First-principles data

With DFT-r2SCAN, we obtain for CoZn in P4/mmm, tetragonal a largest spin magnetic moment in an atom-centered sphere of 1.82 Bohr magnetons. Calculations on PbMnIn2Br6 in P2_1/c, monoclinic with r2SCAN+U+rVV10 yield a largest spin magnetic moment in an atom-centered sphere of 4.55 Bohr magnetons and a min E(other magnetic orders) − min E(altermagnetic orders) of -1.4 meV per magnetic atom. Calculations on SrPu2S4 in Cmcm, orthorhombic with r2SCAN+rVV10 yield a largest spin magnetic moment in an atom-centered sphere of 4.65 Bohr magnetons and a min E(other magnetic orders) − min E(altermagnetic orders) of -14 meV per magnetic atom. With DFT-r2SCAN, we obtain for K2CrHf2S6 in C2/m a largest spin magnetic moment in an atom-centered sphere of 3.36 Bohr magnetons. With DFT-r2SCAN, we obtain for TlPdTc2O8 in P-1, triclinic a largest spin magnetic moment in an atom-centered sphere of 0.41 Bohr magnetons. With r2SCAN+U+rVV10, we obtain for KFeH4P4O14 in P-1, triclinic a largest spin magnetic moment in an atom-centered sphere of 4.09 Bohr magnetons. Calculations on TaV2Te6 in C2/m, monoclinic with r2SCAN+rVV10 yield a largest spin magnetic moment in an atom-centered sphere of 1.74 Bohr magnetons. With r2SCAN+U, we obtain for copper phosphate in R3, rhombohedral a largest spin magnetic moment in an atom-centered sphere of 0.72 Bohr magnetons. In the lab, Cu3(PO4)2 (P-1) shows an ordered moment of 0.68 μB (for Cu). With DFT-r2SCAN, we obtain for FeRhAs in P2_1/m, monoclinic a largest spin magnetic moment in an atom-centered sphere of 2.62 Bohr magnetons. With r2SCAN+U, we obtain for PbCoPuO6 in P-31c, trigonal a largest spin magnetic moment in an atom-centered sphere of 1.34 Bohr magnetons. With r2SCAN+U, we obtain for Sn2VF6 in C2/c, monoclinic a largest spin magnetic moment in an atom-centered sphere of 2.29 Bohr magnetons. Calculations on V7Rh6 in R-3m with DFT-r2SCAN yield a largest spin magnetic moment in an atom-centered sphere of 1.71 Bohr magnetons. Calculations on Np2O(PO4)2 in Cmce with r2SCAN+U yield a largest spin magnetic moment in an atom-centered sphere of 2.48 Bohr magnetons and a min E(other magnetic orders) − min E(altermagnetic orders) of -3.0 meV per magnetic atom. Calculations on Sr2Mn2P2N in C2/m, monoclinic with DFT-r2SCAN yield a largest spin magnetic moment in an atom-centered sphere of 2.92 Bohr magnetons. With r2SCAN+U, we obtain for Tl3Cu2O4 in C2/c, monoclinic a largest spin magnetic moment in an atom-centered sphere of 0.60 Bohr magnetons and a min E(other magnetic orders) − min E(altermagnetic orders) of -28 meV per magnetic atom. With DFT-r2SCAN, we obtain for Fe2RhAl3 in P4/mmm, tetragonal a largest spin magnetic moment in an atom-centered sphere of 2.26 Bohr magnetons.